Computed values

We ran PBEsol on chalcopyrite AgGaSe2 (I-42d) and found that its volume is 24.3 Å^3/atom. As measured, it has a volume of 24.42 Å³/atom (diffraction).
When HfSiS (P4/nmm) is calculated with PBE+D3(BJ), the mass density is 8.121 g/cm3, the nearest-neighbor distance averaged over all atoms is 2.579 Å, the unit-cell edge length a is 3.502 Å, the lattice constant c is 7.958 Å and the ⟨dNN⟩ (S site, 4-fold coordination) is 2.630 Å. As measured, it has a = 3.52, c = 8 Å (tetragonal PbFCl type).
When H2HfTeO6 (R-3) is calculated with PBE, the volume is 9.3 Å^3/atom.
We ran revTPSS on ordered Ge0.75Si0.25O2 (Immm) (remark: doubtful: it includes the strain energy of another functional's geometry) and found that its relative energy vs. Cmmm ordering is 5.498 meV/atom.
We ran TPSS on ordered Mn3In0.5Ga0.5C (P4/mmm) (-1.5% biaxial strain in the (001) plane) and found that its net magnetization is 0.97 μ_B/atom.
When alpha-SnSe (Pnma) is calculated with GW (G₀W₀@PBE), the calculated Eg is 0.91 eV. As measured, SnSe (Pnma) has a band gap of 0.9 eV (orthorhombic).
We ran LAK on TaMo3N4 (P-3m1) and found that its volume is 10.5 Å^3/atom.
We ran LDA on SnSi5 (P3m1) (+1.2% biaxial strain in the (0001) plane) and found that its E_strain is 3.727 meV/atom and its mean in-plane stress (negative in compression) is 2.256 GPa.
We ran LAK on CoNi2WO6 (R3) and found that its maximum local spin moment is 2.648 Bohr magnetons.
We ran r2SCAN on Hf4Pt3NiGe4 (R3m) (on the lattice of Ti4Pt3NiGe4) and found that its conduction-band effective mass is 1.15 m_0.
We ran r2SCAN on LiFe2Ga3O8 (Pmna) and found that its maximum local spin moment is 4.140 Bohr magnetons.
We ran HSE06@PBE on thortveitite-type Y2Si2O7 (+3% biaxial strain in the (001) plane) and found that its calculated Eg is 6.27 eV.
When WTaSe3Te (P3m1) (-2.4% uniaxial strain along [11-20], other dimensions held) is calculated with optB86b-vdW, the N(E) within ~0.2 eV of EF is 0.701 states/eV per atom.
We ran PBE on ordered Cd0.5Hg0.5S0.5Te0.5 (R3m) (remark: doubtful) and found that its elastic tensor component C44 is 11.80 GPa, its VRH Poisson's ratio is 0.360, its longitudinal sound velocity vl (polycrystalline) is 2.997 km/s, its speed of sound (shear waves, polycrystal) is 1.403 km/s and its Debye temperature ΘD from the average sound velocity is 149.1 K.
When ordered W0.5Mo0.5S2 (P-6m2) is calculated with PBE+rVV10L, the volume is 18.3 Å^3/atom.
We ran r2SCAN on cubic SrSnO3 (Pm-3m) (at 5 GPa) and found that its volume is 13.1 Å^3/atom. In the lab, SrSnO3 (Pnma) at ambient pressure shows a volume of 13.07 Å³/atom (diffraction).
When W2SeTe3 (P3m1) (-4.5% uniaxial strain along [1-100]) is calculated with HSE06@PBE, the calculated Eg is 1.11 eV.
When ordered K0.5Li0.5HTe (Pm) is calculated with MACE-MPA-0 (machine-learned potential) (remark: without LO-TO splitting), the highest phonon wavenumber at q = 0 (without LO–TO splitting) is 2074 1/cm.
We ran r2SCAN on K2BaMgP2O8 (P-3m1) (-1.5% biaxial strain in the (0001) plane) and found that its calculated Eg is 6.46 eV.
We ran r2SCAN+D3(BJ) on CaB6 (Pm-3m) (-1.5% uniaxial strain along [001]) and found that its volume is 9.9 Å^3/atom. In experiments on unstrained CaB6 (Pm-3m), the volume is 10.21 Å³/atom (diffraction).
When SnSi3CGe3 (Cm) (+1.5% biaxial strain in the (001) plane) is calculated with GFN1-xTB (tight binding), the E_strain is 3.748 meV/atom and the mean in-plane stress (negative in compression) is 1.957 GPa.
When PtSiCSn (R3m) is calculated with optB88-vdW, the min. optical phonon freq. at Γ (imag. as negative) is 78.55 1/cm.
We ran PBE on CaTiO3 (Cmcm) and found that its calculated Eg is 2.14 eV. When CaTiO3 (Pnma) is measured, the band gap is 3.6 eV (approximate).
We ran PET-OMat-S (machine-learned potential) on IrPtSi2 (Pmn2_1) and found that its bulk modulus is 202 GPa.
When Ti3NbSi8 (Cm) is calculated with PET-MAD-S 1.6 (machine-learned potential), the volume is 14.3 Å^3/atom.
When TmAgGe (P-62m) is calculated with LDA, the net magnetization is 0.49 μ_B/atom.
We ran PBEsol+D3(BJ) on Na8InHg3Pb4 (P-6m2) (-1.5% biaxial strain in the (0001) plane) (remark: doubtful: it includes the strain energy of another functional's geometry) and found that its E_strain is -12.15 meV/atom.
We ran PBE on NbW3S4Se4 (Pm) (-1.5% uniaxial strain along [010]) and found that its N(E) within ~0.4 eV of EF is 0.248 states/eV per atom.
When β-tridymite SiO2 (P6_3/mmc) (+1.6% biaxial strain in the (10-10) plane) is calculated with PBE+D3(BJ), the conduction-band effective mass is 0.59 m_0. As measured, SiO2 (amorphous) has an electron mass of 0.5 m_e (film, tunnelling effective mass, thermally grown thin oxide, Fowler-Nordheim tunnelling).
We ran PBE+D3(BJ) on AuAlCl4 (C2/m) (at 4 GPa) and found that its volume is 19.9 Å^3/atom.
When AlZr2NbO8 (I-4) is calculated with CHGNet 0.3.0 (machine-learned potential), the volume is 11.1 Å^3/atom.
When ordered In0.5Al0.5O (P6_3/mmc) is calculated with MACE-MPA-0 (machine-learned potential) (remark: without LO-TO splitting), the highest phonon wavenumber at q = 0 (without LO–TO splitting) is 589 1/cm.